Cu2Ga6AsP3Te4 (Fmm2); PET-MAD-S 1.6+D3(BJ) (machine-learned potential); volume: 23.5 Å³ per atom
FrAuI$_2$Cl (I4/mmm); PBEsol; volume: 37.3 Å³ per atom
LaNiCuSi$_2$ (I$\bar{4}$m2); PET-MAD-S 1.6 (machine-learned potential); volume: 16.5 Å³ per atom
half-Heusler GdPdBi; PBEsol; volume: 24.7 Å³ per atom
Li$_2$ZnSiS$_4$ (I$\bar{4}$); PET-OMat-S (machine-learned potential); volume: 19.8 Å³ per atom
Y$_3$NbRu$_4$ (P4/mmm); PET-OMat-S (machine-learned potential); volume: 18.8 Å³ per atom
Ba$_4$Ru$_4$AsP$_3$ (I4mm); HSE06; volume: 27.6 Å³ per atom
Pd4Te (P-421c); HSE06; volume: 17.0 Å³ per atom
β-MoB; r2SCAN; volume: 10.3 Å³ per atom; vs experiment: MoB (I41/amd): volume 10.23 Å³/atom (diffraction)
Mn$_2$AlZn (P4/mmm); HSE06 (remark: doubtful); volume: 15.5 Å³ per atom
CdSnO$_3$ (R3c); r2SCAN; volume: 12.4 Å³ per atom
Pt$_4$Au (C2/m); PET-OMat-S (machine-learned potential); volume: 16.0 Å³ per atom
Hf3Zr2SSe9 (Cm); HSE06+D3; volume: 25.4 Å³ per atom
PuCu$_2$Si$_2$ (I4/mmm); PBEsol (remark: not the ground state); volume: 15.3 Å³ per atom
Na$_3$SbO$_4$ (P4$_1$22); PBEsol; volume: 12.3 Å³ per atom; vs experiment: Na3SbO4 (P2/c): volume 12.21 Å³/atom (diffraction)
TaNb$_5$ (F$\bar{4}$3m); r2SCAN; volume: 18.6 Å³ per atom
Tl$_3$AsSe$_3$ (R3m); MACE-MPA-0 (machine-learned potential); volume: 31.7 Å³ per atom; vs experiment: volume 28.50 Å³/atom (diffraction)
GeSiO$_4$ (Cmmm); r2SCAN; volume: 8.5 Å³ per atom
LaFe$_2$C$_2$ (Fddd); PET-OMat-S (machine-learned potential); volume: 12.0 Å³ per atom
Ir$_2$Si (Pnma); MACE-MPA-0 (machine-learned potential); volume: 13.6 Å³ per atom
Heusler ZrNi$_2$In (Fm$\bar{3}$m); r2SCAN; volume: 15.4 Å³ per atom
Sc$_2$Se$_2$Te (Cm); rVV10; volume: 26.3 Å³ per atom
Ba$_4$SeTe$_3$ (Cmmm); PBEsol; volume: 40.1 Å³ per atom
WAlSe$_4$ (C2/m); r2SCAN; volume: 21.7 Å³ per atom
Ba2Sr4Bi3O2 (I4/mmm); PBEsol; volume: 31.8 Å³ per atom
CaAu$_2$GeS$_2$Se$_2$ (C2); PET-MAD-S 1.6 (machine-learned potential); volume: 25.7 Å³ per atom
Ti$_3$NbNi$_4$ (I4mm); PBEsol; volume: 13.3 Å³ per atom
TaPd$_2$ (I4/mmm); PET-MAD-S 1.6 (machine-learned potential); volume: 15.8 Å³ per atom; vs experiment: TaPd2 (Immm): volume 15.36 Å³/atom (diffraction)
NiAs-type ScTe; r2SCAN; volume: 25.7 Å³ per atom
BeZnSnGeP4 (I-4, No. 82); r2SCAN; volume: 20.0 Å³ per atom
BaGaAl (P4/nmm); r2SCAN; volume: 27.9 Å³ per atom
Co$_2$AgAl$_2$ (I4/mmm); PBEsol; volume: 13.0 Å³ per atom